## cubic CaLaZnIn (F-43m)
DFT-r2SCAN results
lattice constant a: 7.646 Å
density: 5.337 g/cm³
mean distance to the nearest neighbour: 3.311 Å

## rhombohedral Ge2MnSe4 (R-3m), at 1 GPa
r2SCAN+rVV10 results
lattice constant a: 3.693 Å
lattice constant c: 38.06 Å
density: 5.719 g/cm³
mean distance to the nearest neighbour: 2.549 Å
shortest distance from Ge to its first shell of neighbours: 2.540 Å
longest distance from Ge to its first shell of neighbours: 2.540 Å

## tetragonal Zn5S4Te (I-4)
DFT-r2SCAN results
lattice constant a: 8.743 Å
lattice constant c: 5.533 Å
density: 4.576 g/cm³
mean distance to the nearest neighbour: 2.366 Å

## tetragonal PdPtNi2GeSi (P4mm), -1.6% uniaxial strain along [110]
DFT-r2SCAN results
lattice constant a: 3.554 Å
lattice constant c: 6.157 Å
density: 11.10 g/cm³
mean distance to the nearest neighbour: 2.346 Å
shortest distance from Pt to its first shell of neighbours: 2.472 Å
longest distance from Pt to its first shell of neighbours: 3.044 Å

## Ir4PdAuZn6 (I4/mmm), +2% uniaxial strain along [001]
DFT-r2SCAN results
lattice constant a: 4.276 Å
lattice constant c: 18.31 Å
density: 14.53 g/cm³
mean distance to the nearest neighbour: 2.603 Å
shortest distance from Au to its first shell of neighbours: 2.685 Å
longest distance from Au to its first shell of neighbours: 3.067 Å

## BaAs2P (C2/m)
DFT-r2SCAN results
lattice constant a: 11.88 Å
lattice constant b: 7.993 Å
lattice constant c: 4.980 Å
density: 4.860 g/cm³
mean distance to the nearest neighbour: 2.536 Å
β of the conventional cell: 113.1 °

## monoclinic In3GaSe2S2 (Cm), at 6 GPa
r2SCAN+D3(BJ) results
lattice constant a: 11.43 Å
lattice constant b: 3.864 Å
lattice constant c: 8.182 Å
density: 6.269 g/cm³
mean distance to the nearest neighbour: 2.498 Å
shortest distance from Se to its first shell of neighbours: 2.437 Å

## chalcopyrite AgAlSe2 (I-42d)
DFT-r2SCAN results
lattice constant a: 6.003 Å
lattice constant c: 10.93 Å
density: 4.938 g/cm³
mean distance to the nearest neighbour: 2.464 Å
shortest distance from Ag to another atom: 2.664 Å
experiment: a = 5.968 Å, density 5.07 g/cm³ (chalcopyrite, X-ray)

## β-NaFeO2-type MgSiN2, -2.4% uniaxial strain along [100]
DFT-r2SCAN results
lattice constant a: 5.145 Å
lattice constant b: 6.528 Å
lattice constant c: 4.990 Å
density: 3.186 g/cm³
mean distance to the nearest neighbour: 1.817 Å
shortest distance from N to its first shell of neighbours: 1.732 Å
experiment: MgSiN2 (Pna21): a = 5.272, b = 6.473, c = 4.986 Å (300 K, time-of-flight neutron powder diffraction, on the paper's own axes); unstrained MgSiN2 (Pna21): density 3.12 g/cm³ (X-ray density, X-ray powder diffraction)

## rhombohedral Na3MoO3F3 (R3)
DFT-r2SCAN results
lattice constant a: 5.591 Å
lattice constant c: 14.54 Å
density: 3.416 g/cm³
mean distance to the nearest neighbour: 2.020 Å
shortest distance from Na to its first shell of neighbours: 2.246 Å
longest distance from Na to its first shell of neighbours: 2.465 Å
experiment: a = 5.631, c = 14.546 Å (diffraction)

## orthorhombic Cd3Zn2Se2Te3 (Imm2), +1% biaxial strain in the (010) plane
DFT-HSE06 results
lattice constant a: 4.426 Å
lattice constant b: 4.364 Å
lattice constant c: 31.51 Å
density: 5.505 g/cm³
mean distance to the nearest neighbour: 2.679 Å
shortest distance from Te to its first shell of neighbours: 2.663 Å

## orthorhombic SnCl3Br (Pmn21), at 3 GPa
HSE06+D3 results
lattice constant a: 7.254 Å
lattice constant b: 6.361 Å
lattice constant c: 5.992 Å
density: 3.663 g/cm³
mean distance to the nearest neighbour: 2.309 Å
shortest distance from Cl to its first shell of neighbours: 2.284 Å

## trigonal ScLaPt2Al2 (P-3m1), at 4 GPa
DFT-r2SCAN results
lattice constant a: 4.421 Å
lattice constant c: 6.925 Å
density: 8.898 g/cm³
mean distance to the nearest neighbour: 2.727 Å
shortest distance from La to its first shell of neighbours: 3.278 Å
longest distance from La to its first shell of neighbours: 3.462 Å

## monoclinic Ag2CdGeSe2Te2 (C2), -1% uniaxial strain along [010]
DFT-r2SCAN results
lattice constant a: 13.82 Å
lattice constant b: 6.071 Å
lattice constant c: 6.133 Å
density: 5.803 g/cm³
mean distance to the nearest neighbour: 2.548 Å
shortest distance from Te to its first shell of neighbours: 2.614 Å

## cubic Co2FeAl (Fm-3m), -1.5% uniaxial strain along [111]
DFT-r2SCAN results
lattice constant a: 5.642 Å
density: 7.426 g/cm³
mean distance to the nearest neighbour: 2.413 Å
shortest distance from Al to its first shell of neighbours: 2.415 Å
longest distance from Al to its first shell of neighbours: 2.452 Å
mean transverse strain: 0.283 %
experiment: unstrained Co2FeAl (Fm-3m): a = 5.73 Å (polycrystal, X-ray diffraction)

## monoclinic ZnMoO4 (P2/c), -1.5% biaxial strain in the (100) plane
DFT-HSE06 results
lattice constant a: 4.761 Å
lattice constant b: 5.700 Å
lattice constant c: 4.780 Å
density: 5.769 g/cm³
mean distance to the nearest neighbour: 1.834 Å
shortest distance from Mo to its first shell of neighbours: 1.756 Å
experiment: ZnMoO4 (P2/c): a = 4.699, b = 5.749, c = 4.904 Å (powder X-ray diffraction, on the paper's own axes); unstrained ZnMoO4 (P-1): density 4.34 g/cm³